Simulation summary

Formula; Symmetry; Case; experimental value; Theory; Remark; Result
InGaAlAs3; Imm2; -; -; PET-OMat-S (machine-learned potential); -; "Hill-averaged shear modulus G_H 32.61 GPa; Hill Young's modulus E_H 82.28 GPa; ν (Hill average) 0.262; empirically predicted hardness H_V 4.924 GPa; polycrystalline P-wave velocity 4.622 km s⁻¹; v_t (polycrystal) 2.627 km s⁻¹"
HgZn2O3; Cm; -; -; SevenNet-l3i5 (machine-learned potential); -; "Hill-averaged shear modulus G_H 19.70 GPa; Hill Young's modulus E_H 55.74 GPa; ν (Hill average) 0.415; polycrystalline P-wave velocity 4.271 km s⁻¹; v_t (polycrystal) 1.631 km s⁻¹; elastic-constant Debye temperature T_D 227.6 K"
cubic perovskite CsSnF3; -; -; -; PBEsol; -; "Hill-averaged shear modulus G_H 17.82 GPa; Hill Young's modulus E_H 47.55 GPa; C11 90.58 GPa; C12 26.47 GPa; C44 11.77 GPa"
Mo6C5; C2/m; -; -; PET-OMat-S (machine-learned potential); -; "Hill-averaged shear modulus G_H 120.8 GPa; Hill Young's modulus E_H 290.8 GPa; ν (Hill average) 0.203; polycrystalline P-wave velocity 6.202 km s⁻¹; v_t (polycrystal) 3.784 km s⁻¹; elastic-constant Debye temperature T_D 553.2 K"
wurtzite InBi; -; -; -; MACE-MPA-0 (machine-learned potential); -; "Hill-averaged shear modulus G_H 12.23 GPa; Hill Young's modulus E_H 32.67 GPa; C11 50.10 GPa; C12 26.66 GPa; C13 23.07 GPa; C33 52.61 GPa"
Hg3Mg3SeTe5; P3m1; -; -; PET-OMat-S (machine-learned potential); -; "Hill-averaged shear modulus G_H 13.04 GPa; Hill Young's modulus E_H 34.78 GPa; C11 54.51 GPa; C12 29.71 GPa; C13 21.66 GPa; C33 59.34 GPa"
MnRuCo2Si2; P-3m1; -; -; PET-OMat-S (machine-learned potential); -; "Hill-averaged shear modulus G_H 94.95 GPa; Hill Young's modulus E_H 246.9 GPa; C11 362.1 GPa; C12 152.7 GPa; C13 128.9 GPa; C33 316.9 GPa"
TiSSe; P3m1; keeping the HfSSe lattice; -; PBE+D3(BJ); -; "Hill-averaged shear modulus G_H 17.18 GPa; Hill Young's modulus E_H 36.91 GPa; C11 79.82 GPa; C12 8.33 GPa; C13 -1.90 GPa; C33 12.08 GPa"
AgI; Fm-3m; -; AgI (β, P63mc): shear modulus 4.4 GPa, Young's modulus 12 GPa; PBE+D3; -; "Hill-averaged shear modulus G_H 12.02 GPa; Hill Young's modulus E_H 32.72 GPa; C11 61.45 GPa; C12 28.37 GPa; C44 9.68 GPa"
Nb6GaPb; Pm-3; -; -; MACE-MPA-0 (machine-learned potential); -; "Hill-averaged shear modulus G_H 62.18 GPa; Hill Young's modulus E_H 160.7 GPa; C11 220.6 GPa; C12 83.38 GPa; C44 58.23 GPa; ν (Hill average) 0.292"
HfGeO4; P4/nbm; -; -; SevenNet-0 (machine-learned potential); -; "Hill-averaged shear modulus G_H 70.08 GPa; Hill Young's modulus E_H 191.4 GPa; ν (Hill average) 0.365; polycrystalline P-wave velocity 6.282 km s⁻¹; v_t (polycrystal) 2.893 km s⁻¹; elastic-constant Debye temperature T_D 444.4 K"
Hf3V2N5; Immm; -; -; MACE-MPA-0 (machine-learned potential); -; "Hill-averaged shear modulus G_H 108.1 GPa; Hill Young's modulus E_H 279.6 GPa; ν (Hill average) 0.294; polycrystalline P-wave velocity 5.833 km s⁻¹; v_t (polycrystal) 3.153 km s⁻¹; elastic-constant Debye temperature T_D 473.9 K"
Ba4HfSnZr2O12; P4/mmm; -; -; MACE-MPA-0 (machine-learned potential); -; "Hill-averaged shear modulus G_H 87.11 GPa; Hill Young's modulus E_H 218.3 GPa"
HfVCSi; R3m; -; -; PET-OMat-S (machine-learned potential); -; "Hill-averaged shear modulus G_H 53.20 GPa; Hill Young's modulus E_H 143.9 GPa; C11 245.7 GPa; C12 105.2 GPa; C13 125.5 GPa; C33 263.4 GPa"
Hf5Nb3N8; P2/m; -; -; PET-OMAD-S (machine-learned potential); -; "Hill-averaged shear modulus G_H 145.7 GPa; Hill Young's modulus E_H 369.5 GPa; ν (Hill average) 0.268; polycrystalline P-wave velocity 6.186 km s⁻¹; v_t (polycrystal) 3.483 km s⁻¹; elastic-constant Debye temperature T_D 517.3 K"
body-centered cubic Nb; -; -; shear modulus 37.4 GPa, Young's modulus 104.9 GPa (bcc, polycrystal, 298 K), C11 247 GPa (single crystal, 300 K), C12 134.7 GPa (bcc, single crystal), C44 28.7 GPa (single crystal, 300 K); GFN1-xTB (tight binding); -; "Hill-averaged shear modulus G_H 33.68 GPa; Hill Young's modulus E_H 90.96 GPa; C11 142.1 GPa; C12 80.98 GPa; C44 35.95 GPa"
HfZrSnO6; P3m1; -; -; SevenNet-0 (machine-learned potential); -; "Hill-averaged shear modulus G_H 85.43 GPa; Hill Young's modulus E_H 225.8 GPa; C11 338.1 GPa; C12 136.3 GPa; C13 181.3 GPa; C33 235.9 GPa"
Ti; Fm-3m; -; Ti (P63/mmc): shear modulus 42 GPa (293 K), Young's modulus 106 GPa (tensile); GFN1-xTB (tight binding); -; "Hill-averaged shear modulus G_H 60.68 GPa; Hill Young's modulus E_H 160.6 GPa; E − E_hcp -11.85 meV atom⁻¹"
zinc-blende AlAs; F-43m; -; shear modulus 44 GPa, Young's modulus 116 GPa, C11 119.9 GPa (zincblende), C12 57.5 GPa (zincblende), C44 59.5 GPa (zinc blende, 300 K); PBE+D3(BJ); -; "Hill-averaged shear modulus G_H 39.95 GPa; Hill Young's modulus E_H 101.1 GPa; C11 107.2 GPa; C12 54.01 GPa; C44 52.48 GPa"
Ta2NbAl9; Fmmm; -; -; PET-OMat-S (machine-learned potential); -; "Hill-averaged shear modulus G_H 90.80 GPa; Hill Young's modulus E_H 220.3 GPa; ν (Hill average) 0.213; polycrystalline P-wave velocity 6.426 km s⁻¹; v_t (polycrystal) 3.880 km s⁻¹; elastic-constant Debye temperature T_D 506.8 K"
CsKMnF6; F-43m; -; -; MACE-MPA-0 (machine-learned potential); -; "Hill-averaged shear modulus G_H 14.02 GPa; Hill Young's modulus E_H 36.43 GPa; C11 47.02 GPa; C12 21.86 GPa; C44 15.07 GPa; ν (Hill average) 0.299"
ordered Sn0.8Si0.2; R-3m; -; -; PBEsol; -; "Hill-averaged shear modulus G_H 24.16 GPa; Hill Young's modulus E_H 61.93 GPa; C11 81.14 GPa; C12 34.38 GPa; C13 25.84 GPa; C33 90.52 GPa"
TiN; F-43m; -; TiN (Fm-3m): shear modulus 210 GPa (polycrystal, 298 K), Young's modulus 350 GPa; GFN1-xTB (tight binding); -; "Hill-averaged shear modulus G_H 48.97 GPa; Hill Young's modulus E_H 136.6 GPa; energy relative to the rock-salt phase 92.53 meV atom⁻¹"
KPtS6I; P-31c; -; -; PET-OMat-S (machine-learned potential); -; "Hill-averaged shear modulus G_H 7.97 GPa; Hill Young's modulus E_H 20.99 GPa; frequency of the highest optical mode at Γ in the computed cell 347.4 1/cm; ΔE vs. P312 order 0.065 meV atom⁻¹"
RhCo3; Cmc21; -; -; SevenNet-0 (machine-learned potential); -; "Hill-averaged shear modulus G_H 57.12 GPa; Hill Young's modulus E_H 154.0 GPa; ν (Hill average) 0.348; polycrystalline P-wave velocity 4.964 km s⁻¹; v_t (polycrystal) 2.394 km s⁻¹; elastic-constant Debye temperature T_D 353.4 K"
Zn2SSe; P-4m2; -; -; r²SCAN+D3(BJ); -; "Hill-averaged shear modulus G_H 33.55 GPa; Hill Young's modulus E_H 87.64 GPa; C11 129.9 GPa; C12 35.06 GPa; C13 61.77 GPa"
Cd4HgSe5; Imm2; -; -; Stillinger-Weber (force field); -; "Hill-averaged shear modulus G_H 28.41 GPa; Hill Young's modulus E_H 72.33 GPa"
RuCoSi4; R-3m; -; -; PET-OMat-S (machine-learned potential); -; "Hill-averaged shear modulus G_H 44.74 GPa; Hill Young's modulus E_H 122.7 GPa; C11 202.7 GPa; C12 118.4 GPa; C13 143.6 GPa; C33 221.8 GPa"
Ba2FeNbO6; P4/mmm; -; -; CHGNet 0.3.0 (machine-learned potential); not the ground state; "Hill-averaged shear modulus G_H 62.33 GPa; Hill Young's modulus E_H 161.2 GPa; C11 247.9 GPa; C12 90.45 GPa; C13 82.96 GPa; C33 176.0 GPa"
ordered InP0.25Sb0.75; Pmm2; -; -; MACE-MPA-0 (machine-learned potential); -; "Hill-averaged shear modulus G_H 18.01 GPa; Hill Young's modulus E_H 47.57 GPa"
La2PbHfO6; R-3; -; -; SevenNet-l3i5 (machine-learned potential); -; "Hill-averaged shear modulus G_H 40.90 GPa; Hill Young's modulus E_H 107.2 GPa; C11 183.5 GPa; C12 100.1 GPa; C13 46.51 GPa; C33 127.8 GPa"
ordered Hg0.5Zn0.5Se; P3m1; -; -; PET-OMat-S (machine-learned potential); -; "Hill-averaged shear modulus G_H 19.15 GPa; Hill Young's modulus E_H 50.66 GPa; C11 71.27 GPa; C12 36.11 GPa; C13 31.27 GPa; C33 90.39 GPa"